When Cd0.5Zn0.5S0.5Se0.5 (wurtzite, P63mc) is measured, the band gap is 2.45 eV (film, 300 K, optical transmission). PBE0 gives CdZnSSe (space group #25) (-1.2% biaxial strain in the (001) plane) a calculated smallest direct gap of 2.652 eV.